First-principles data

formula & space group & case & functional & remark & result & observed \\
\hline
Mo-Pt-Co compound MoPt$_3$Co$_2$ & P$\bar{6}$m2 & - & EAM (force field) & - & lowest optical-branch frequency at the BZ center (negative for an imaginary mode) 36.74 cm⁻¹ & - \\
Cu2SnGeS6 & R3 & - & rev-vdW-DF2 & - & theoretical energy band gap 0.00 eV & - \\
C$_4$Cl$_3$CoO$_4$Si & R3 & +1.5% uniaxial strain along [11-20] & CHGNet 0.3.0+D3(BJ) (machine-learned potential) & - & E$_{strained}$ − E$_{unstrained}$ -0.036 meV atom⁻¹; stress along the uniaxial loading direction (positive for tension) 0.051 GPa & - \\
ZrTiCu & P4/nmm & - & SevenNet-l3i5 (machine-learned potential) & - & ΔE$_f$ -0.16 eV atom⁻¹ & - \\
hcp La & P63/mmc & - & PBEsol+U+SOC & - & density of electronic states g(E) within roughly 0.2 eV on either side of the Fermi level 1.800 states/eV per atom & - \\
tin vanadium molybdenum sulfide (SnVMoS$_6$) & P3m1 & - & r2SCAN+SOC & - & magnetization M 0.12 μ_B/atom & - \\
Nb-V-Au compound Nb$_3$VAu$_2$ & P1 & - & PET-MAD-S 1.6 (machine-learned potential) & - & cell volume per atom 17.0 Å³ per atom & - \\
Ca-Hg-Sn compound CaHgSn & P6$_3$/mmc & - & PBEsol & - & cell volume per atom 25.8 Å³ per atom & - \\
Lu6PtIn2 & P-62m & - & PET-OMat-S (machine-learned potential) & - & cell volume per atom 26.1 Å³ per atom & - \\
MnRh2Al4 & P4/mmm & on the lattice of MnRh2Cd4 & r²SCAN & - & elastic stiffness constant C$_{33}$ 61.24 GPa; elastic stiffness constant C$_{44}$ 51.87 GPa; maximum local spin moment 4.055 μ_B; ν$_{VRH}$ 0.174; polycrystalline longitudinal sound velocity 4.399 km/s; S-wave velocity of the polycrystalline material 2.764 km/s & - \\
Sc-Pt-In compound ScPt$_5$In$_2$ & I4/mmm & +1.5% biaxial strain in the (001) plane & PBEsol & - & density of electronic states g(E) within roughly 0.2 eV on either side of the Fermi level 0.274 states/eV per atom; E$_{strained}$ − E$_{unstrained}$ 4.504 meV atom⁻¹; mean in-plane stress (negative in compression) 2.973 GPa & - \\
SrPdAs & P-6m2 & on the lattice of BaPdAs & PBEsol & - & elastic stiffness constant C$_{13}$ 17.20 GPa; elastic stiffness constant C$_{33}$ 66.65 GPa; elastic stiffness constant C$_{44}$ 18.02 GPa; ν$_{VRH}$ 0.289; polycrystalline longitudinal sound velocity 3.754 km/s; S-wave velocity of the polycrystalline material 2.046 km/s & - \\
Zr3As4 & I-43d & -0.8% uniaxial strain along [001] & PBEsol & - & theoretical energy band gap 0.00 eV & - \\
ordered Mg$_{0.5}$Hg$_{0.25}$Zn$_{0.25}$S & Cm & - & DD-RSH-CAM & - & strong-absorption edge at α = 10 × 10⁴ cm⁻¹ 3.683 eV; R at 589 nm 14.88 %; refractive index n (λ = 589 nm) 2.256; extinction coefficient at 589 nm 0.000; refractive index n (λ = 193 nm) 2.502; extinction coefficient at 193 nm 0.528 & - \\
HfAgSi2 & P4/nmm & on the lattice of HfCuSi2 & HSE06 & - & elastic stiffness constant C$_{44}$ 109.9 GPa; ν$_{VRH}$ 0.274; polycrystalline longitudinal sound velocity 5.893 km/s; S-wave velocity of the polycrystalline material 3.287 km/s; Θ$_D$ (elastic) 440.2 K & - \\
Ca$_8$BiPTe$_4$Br$_2$ & C222 & - & PET-OMat-S (machine-learned potential) & - & Hill-averaged shear modulus G$_H$ 22.13 GPa; VRH-averaged elastic modulus E 54.86 GPa; ν$_{VRH}$ 0.239; polycrystalline longitudinal sound velocity 3.975 km/s; S-wave velocity of the polycrystalline material 2.326 km/s; Θ$_D$ (elastic) 243.9 K & - \\
yttrium scandium silicide (YScSi) & I4/mmm & - & PET-OMat-S (machine-learned potential) & - & Hill-averaged shear modulus G$_H$ 46.11 GPa; VRH-averaged elastic modulus E 113.3 GPa; elastic stiffness constant C$_{11}$ 113.2 GPa; elastic stiffness constant C$_{12}$ 46.59 GPa; elastic stiffness constant C$_{13}$ 39.59 GPa; elastic stiffness constant C$_{33}$ 151.2 GPa & - \\
ordered In$_{0.6}$Ga$_{0.4}$As & C2 & on the lattice of In3Ga2P5 & PBEsol & - & conduction-band effective mass 0.03 m_0 & In0.6Ga0.4As (alloy, F-43m): electron mass 0.038 m_e (300 K, n-type, n = 1e18 to 1e19 cm-3, infrared reflectivity) \\
Sr3Ga2Se6 & I4/mmm & - & LAK & doubtful: it includes the strain energy of another functional's geometry & ΔE$_f$ -1.35 eV atom⁻¹ & - \\
ZnHg4Se2Te3 & I-4m2 & on the lattice of CdHg4Se2Te3 & B3LYP & - & theoretical energy band gap 0.24 eV & - \\
CO2 & R-3m & - & r2SCAN+D3(BJ) & doubtful: two programs disagree under rVV10 & cell volume per atom 14.1 Å³ per atom & CO2 (Pa-3): volume 14.82 Å³/atom (150 K, diffraction) \\
calcium cobalt nickel silicide (Ca$_2$Co$_3$NiSi$_4$) & C222 & - & r²SCAN & - & density of electronic states g(E) within roughly 0.2 eV on either side of the Fermi level 0.490 states/eV per atom & - \\
Co-Ag-Cu-Al compound Co$_2$AgCu$_3$Al$_2$ & R3m & - & r²SCAN & - & density of electronic states g(E) within roughly 0.2 eV on either side of the Fermi level 0.451 states/eV per atom; spin polarization P close to the Fermi level -37.54 %; maximum local spin moment 1.573 μ_B & - \\
Hf2Se3 & R-3 & - & r²SCAN & - & a-axis length 6.475 Å; c 18.84 Å; mass per unit volume 8.651 g cm⁻³; average nearest-neighbor distance 2.680 Å & - \\